ScUCo3Ge in P6_3mc | SevenNet-0 (machine-learned potential) | ΔHf -0.43 eV/atom
CsHg2InSe4(100) surface in I222, t_film = 13.7 Å | r²SCAN | ionisation energy 5.54 eV
CoIn6Bi2(10-10) surface in P-62m, t_film = 6.9 Å | HSE (remark: doubtful: it includes the strain energy of another functional's geometry) | γ_surf 0.34 J/m²
In2GaP2As(100) surface in I-4m2, t_film = 6.1 Å | HSEsol | theoretical smallest direct gap 1.350 eV
Y3NpH8 in Pm-3m | GGA-PBEsol (remark: not the ground state) | K0 87 GPa
IrB3 in P-6m2, neutral Ir vacancy, 72-atom cell | r²SCAN | DOS within ~0.4 eV of EF 0.359 states/eV per atom
TbNi4Au in F-43m, Au(Ni)^× center, periodic cell with 24 atoms | PBEsol+DMFT | largest local d moment surviving at long times in the paramagnet 0.184 Bohr magnetons | largest instantaneous d-shell magnetic moment 1.013 Bohr magnetons
LaPt2Si2 in Fmmm | GGA-PBEsol | volume 17.9 Å^3/atom
TiNb3C2N2 in I4/mmm | GGA-PBEsol | volume 10.5 Å^3/atom
VPd in P4/nmm, (100) surface, 18.3 Å film | r²SCAN (remark: doubtful: a missing or small moment may come from starting with too little spin, or none) | DOS within ~0.2 eV of EF 1.079 states/eV per atom
Na4AgCl5 in R-3m | GGA-PBEsol | elastic stiffness constant C13 22.99 GPa | elastic stiffness constant C33 43.59 GPa | elastic stiffness constant C44 15.43 GPa | Poisson's ratio νH in the Hill approximation 0.307 | polycrystalline longitudinal sound velocity 4.070 km/s | aggregate shear-wave velocity VS 2.147 km/s
Pd8TaIn7 in I4mm, close pair | HSE (remark: doubtful: it includes the strain energy of another functional's geometry) | pair interaction energy (negative = attractive) -0.359 eV
SrPtAu11 in P-1, Ni(Au) center (next to 11 Au, 1 Pt and 1 Sr), 1 in every 22 substituted | GGA-PBEsol | energy of substitution 0.71 eV
Pb7SnS4Se4 in P2/m | r²SCAN | theoretical largest energy gap near the Fermi level 0.212 eV | theoretical gap between the highest occupied and lowest unoccupied levels 0.212 eV
La6ZrO12 in R-3, neutral O vacancy (next to 1 Zr), 38-atom cell, from the pure elements | LDA (remark: doubtful: it includes the strain energy of another functional's geometry) | formation enthalpy 0.15 eV
La4HfZrO10 in Amm2, Hf(i)^× center, 48-atom cell, chemical potentials of the pure elements | r2SCAN+D3(BJ) | formation enthalpy 1.95 eV
chalcopyrite ZnGeAs2 in I-42d, Ni substituting for Zn, 10% Ni | HSE (remark: doubtful: the cells may be in different spin or electronic states, so their differences needn't come from the stated change) | theoretical largest energy gap near the Fermi level 0.874 eV | theoretical gap between the highest occupied and lowest unoccupied levels 0.000 eV | total spin magnetic moment of the cell 0.500 Bohr magnetons | maximum site-projected spin moment 0.747 Bohr magnetons [experiment: undoped ZnGeAs2 (I-42d): band gap = 1.15 eV]
AlB2-type MgB2(10-11) surface, t_film = 6.3 Å | HSE | theoretical VBM–CBM gap 0.00 eV [experiment: bulk MgB2 (P6/mmm): band gap = 0 eV (a metal, no gap)]
Zr2PdH2 in I4/mmm | r²SCAN | volume 12.9 Å^3/atom
CsRbPdSe2 in Imm2, O(i)^× center, 35-atom cell, chemical potentials of the pure elements | HSE (remark: doubtful: it includes the strain energy of another functional's geometry) | formation enthalpy -0.89 eV
CaPb2Te3 in Immm | GGA-PBEsol | aggregate shear-wave velocity VS 1.860 km/s | Debye temperature from elastic constants 192.2 K
gamma-Y2Si2O7, Cd(Y) center, 1 in every 8 substituted | r²SCAN | lattice parameter along the a axis 4.709 Å | lattice constant b 10.84 Å | cell length c 5.590 Å | average distance from the impurity site to the 6 nearest atoms 2.298 Å | lattice volume change on a per-atom basis -0.025 %
Hf4Zr3C7 in R-3m, v(Zr)^× center (site 1 of 2), 42-atom cell, chemical potentials of the pure elements | TM (remark: doubtful: it includes the strain energy of another functional's geometry) | formation enthalpy 9.91 eV
Zn8Se3Te5 in P3m1, P(Te) center (site 5 of 5), 1 in every 15 substituted | HSE | theoretical gap between the highest occupied and lowest unoccupied levels 0.000 eV
Cd2HgS3 in P1, Cu(Hg) center, 1 in every 6 substituted | HISS (remark: doubtful) | theoretical largest energy gap near the Fermi level 0.984 eV | theoretical gap between the highest occupied and lowest unoccupied levels 0.984 eV
LiBaBi(100) surface in P4/nmm, t_film = 14.9 Å | HISS | ionisation energy 3.07 eV
LaVO4 in I41/a, (001) surface, 11.9 Å film | HISS+SOC | theoretical VBM–CBM gap 5.35 eV [experiment: LaVO4 (P21/c): optical gap = 3.4 eV (roughly, from a Tauc plot that assumes an indirect gap, at room temperature, by diffuse reflectance, on a polycrystal)]
Fe4Pt2Pd2Ni, (100) film, about 11 Å thick (on the ordered crystal's own axes), with Mn for the outermost Pd | HSE | workfunction 3.95 eV
HfTi3C2N2 in P4/mmm, neutral N vacancy (next to 2 Hf and 4 Ti), 32-atom cell | GGA-PBEsol | DOS within ~0.4 eV of EF 0.299 states/eV per atom
SnPbGe6Se6Te2 in Pm | B1WC (remark: doubtful: it includes the strain energy of another functional's geometry) | E_mix (ref. SnGe3Se3Te and PbGe3Se3Te, both R3m) -1.072 meV per atom
NbW2Se6 in Cm | rVV10 | ΔHf -0.57 eV/atom
FePd3Cu(100) surface in Cmcm, t_film = 3.9 Å | r2SCAN+rVV10 | workfunction 4.92 eV